Computed values

Q: What does PBE give for the TiMo3N2 (100) surface [Imm2] (thickness t = 4.2 Å) (remark: doubtful)?
A: The average DOS within approximately ±0.2 eV of the Fermi level is 0.572 states/eV per atom.

Task: estimate the mBJ result for Sn3SiO8 [Cmmm].
Answer: calculated largest gap near EF 2.433 eV and calculated energy separation between the highest filled and lowest empty states 2.433 eV

Q: What does SCAN give for a slab cut parallel to the (001) plane of ZrO2 (around 8 angstroms thick, outermost oxygen swapped out for sulfur)?
A: The ionisation energy is 7.0 eV.

Task: estimate the PET-OMat-S (machine-learned potential) result for the (001) surface of Nb5CN4 [I4/m] (4.4 Å film).
Answer: γ_surf 1.0 J/m²

Q: What does PBE give for a neutral As-on-Sb antisite in InBSbAs [P3m1] (36-atom cell)?
A: The mean radial displacement of the defect's first coordination shell (positive outward) is -0.134 Å and the largest displacement of a host atom is 0.134 Å.

Task: estimate the PBEsol result for Ti2CN [P4/mmm].
Answer: average DOS within approximately ±0.4 eV of the Fermi level 0.293 states/eV per atom

Task: estimate the SevenNet-l3i5 (machine-learned potential) result for a neutral O vacancy (next to 3 Ga) in In2GaAlO6 [P-6m2] (30-atom host supercell, chemical potentials taken from the elemental phases).
Answer: E_form 4.5 eV

Q: What does r2SCAN give for a neutral C vacancy (site 4 of 4) in Hf2TaNbC4 [C2/m] (32-atom cell)?
A: The average DOS within approximately ±0.4 eV of the Fermi level is 0.276 states/eV per atom.

Q: What does PET-OMAD-S (machine-learned potential) give for the MoN (10-10) surface [P6_3/mmc] (thickness t = 12.4 Å)?
A: The γ_surf is 1.9 J/m².

Task: estimate the PBEsol result for Ta5As4 [I4/m].
Answer: cell volume per atom 18 Å3/atom
Measurements on it find a volume of 18.29 Å³/atom (diffraction).

Task: estimate the r2SCAN+rVV10 result for a two-dimensional crystal of TiSnS4 [C2/m] (1-layer).
Answer: electron affinity 6.4 eV

Task: estimate the PET-MAD-S 1.6 (machine-learned potential) result for TaPO5 [P4/nmm].
Answer: cell volume per atom 12 Å3/atom
In experiments on TaPO5 (P21/c), the volume is 14.08 Å³/atom (diffraction).

Task: estimate the r2SCAN result for RuIr [R-3m].
Answer: cell volume per atom 14 Å3/atom

Q: What does PET-MAD-S 1.6 (machine-learned potential) give for a neutral Sn interstitial in Sn4As3 [R-3m] (supercell size: 28 atoms, chemical potential limit: Sn-rich)?
A: The E_form is 2.4 eV.

Task: estimate the PBEsol result for Cs5Sr2Sb3 [I4/mmm].
Answer: unit cell dimension a 5.864 Å, c-axis lattice parameter 27.20 Å, crystal density 4.279 g/cm^3, average nearest-neighbour interatomic distance 3.678 Å and minimum nearest-neighbour distance 3.355 Å

Task: estimate the SevenNet-0 (machine-learned potential) result for Sr2HfNbO6 [P2_1/c].
Answer: arithmetic mean of the Voigt and Reuss shear moduli 57.32 GPa, VRH-averaged elastic modulus E 152.7 GPa, maximum zone-centre vibrational frequency of the computational cell 688.0 1/cm, mixing energy relative to SrHfO3 and SrNbO3 in the Pnma structure 42.90 meV per atom, ν (Hill average) 0.332 and longitudinal sound speed in the polycrystalline material 5.890 km/s